Computed values

We ran r²SCAN+rVV10 on RuGe2 in C2/m (+0.5% uniaxial strain along [100]) and found that its DOS near EF (about ±0.2 eV) is 0.166 states/eV per atom, its strain energy Es is 0.345 meV/atom and its uniaxial tensile stress (negative in compression) is 1.491 GPa.
We ran r²SCAN on Cu3Si in Pm-3m and found that its DOS near EF (about ±0.2 eV) is 0.271 states/eV per atom and its avg. Fermi velocity vF is 10.17 10⁵ m/s.
When Pd3In in Pm-3m (+1.5% biaxial strain in the (111) plane) is calculated with r²SCAN+SOC, the DOS near EF (about ±0.2 eV) is 0.729 states/eV per atom, the avg. Fermi velocity vF is 3.803 10⁵ m/s, the strain energy Es is 5.498 meV/atom and the direction-averaged in-plane stress σip (positive for tension) is 3.506 GPa.
When TiRhCuAl in F-43m is calculated with AM05, the DOS near EF (about ±0.2 eV) is 0.818 states/eV per atom and the avg. Fermi velocity vF is 2.768 10⁵ m/s.
We ran r²SCAN+SOC on epsilon-Cu3Sn in Pmmn (+0.8% biaxial strain in the (001) plane) and found that its DOS near EF (about ±0.2 eV) is 0.256 states/eV per atom, its strain energy Es is 0.832 meV/atom and its direction-averaged in-plane stress σip (positive for tension) is 1.204 GPa.
We ran HSE06 on V2CuC in R-3m (on the lattice of V2RhC) and found that its DOS near EF (about ±0.2 eV) is 0.540 states/eV per atom and its avg. Fermi velocity vF is 3.955 10⁵ m/s.
When TaAg in P4/mmm is calculated with HSE06, the DOS near EF (about ±0.2 eV) is 0.634 states/eV per atom and the avg. Fermi velocity vF is 6.925 10⁵ m/s.
We ran r²SCAN on TaW3 in P4/mmm and found that its DOS near EF (about ±0.2 eV) is 0.336 states/eV per atom and its avg. Fermi velocity vF is 7.948 10⁵ m/s.
We ran GGA-PBEsol on WCo in Pmma and found that its DOS near EF (about ±0.2 eV) is 0.852 states/eV per atom and its avg. Fermi velocity vF is 3.812 10⁵ m/s.
We ran vdW-DF2 on indium(III) nitride in P-6m2 and found that its DOS near EF (about ±0.2 eV) is 0.319 states/eV per atom and its avg. Fermi velocity vF is 3.619 10⁵ m/s.
We ran HSE06 on BaMg4Ga2Si in P4/mmm and found that its DOS near EF (about ±0.2 eV) is 0.292 states/eV per atom.
When TaWTi2C4 in Pmm2 is calculated with LAK, the DOS near EF (about ±0.2 eV) is 0.611 states/eV per atom.
We ran TASK on CdSnSeTe in R-3m and found that its DOS near EF (about ±0.2 eV) is 0.027 states/eV per atom.
We ran WC on Au3In4 in Cmmm and found that its DOS near EF (about ±0.2 eV) is 0.366 states/eV per atom.
We ran LDA on Ru2Pt3 in R-3m ((0001) plane strained biaxially by +2.4%, remaining dimensions unchanged) and found that its DOS near EF (about ±0.2 eV) is 1.170 states/eV per atom.
We ran GGA-PBEsol on MoGeO2 in R-3m (remark: doubtful) and found that its DOS near EF (about ±0.2 eV) is 0.335 states/eV per atom.
When Sc3Ni2Cd in P4/mmm is calculated with r²SCAN, the DOS near EF (about ±0.2 eV) is 0.655 states/eV per atom, the polycrystalline shear modulus in the Voigt-Reuss-Hill approximation is 41.90 GPa, the Hill-averaged Young's modulus is 109.5 GPa, the single-crystal elastic constant C11 is 161.4 GPa, the single-crystal elastic constant C12 is 59.26 GPa and the single-crystal elastic constant C13 is 74.80 GPa.
When nickel germanide in P4/nmm (-4.5% isotropic strain within the (110) plane) is calculated with HISS, the DOS near EF (about ±0.2 eV) is 0.219 states/eV per atom, the avg. Fermi velocity vF is 8.241 10⁵ m/s, the strain energy Es is 77.02 meV/atom and the direction-averaged in-plane stress σip (positive for tension) is -24.50 GPa.
When zinc silicon arsenide in R3m (at 1.5 gigapascals) is calculated with SCAN, the DOS near EF (about ±0.2 eV) is 0.109 states/eV per atom.
When AlScIrPt in F-43m (in the MgScIrPt lattice) is calculated with GGA-PBEsol, the DOS near EF (about ±0.2 eV) is 0.602 states/eV per atom, the avg. Fermi velocity vF is 5.077 10⁵ m/s, the unscreened plasma energy averaged over polarisation directions is 5.704 eV and the orientationally averaged ρλ figure of merit is 9.434 10⁻¹⁶ Ω m².
When BaNiSnGe2 in I4mm is calculated with HSE06, the DOS near EF (about ±0.2 eV) is 0.325 states/eV per atom.
When MnCo2Ge in Fm-3m (+1.6% uniaxial strain along [111], other dimensions held) is calculated with OFR2, the DOS near EF (about ±0.2 eV) is 0.324 states/eV per atom, the avg. Fermi velocity vF is 5.051 10⁵ m/s, the spin polarisation of the electronic states near the Fermi level is 96.06 %, the maximum spin magnetic moment on a single atom is 3.096 μ_B, the strain energy Es is 3.074 meV/atom and the uniaxial tensile stress (negative in compression) is 6.240 GPa. As measured, unstrained MnCo2Ge (Fm-3m) has an ordered moment of 3.25 μB (for Mn, XMCD).
When WAg2Ni in P4/mmm is calculated with LDA, the DOS near EF (about ±0.2 eV) is 1.235 states/eV per atom and the avg. Fermi velocity vF is 2.734 10⁵ m/s.
We ran revTPSS on Mg4PdGa in I422 and found that its DOS near EF (about ±0.2 eV) is 0.331 states/eV per atom.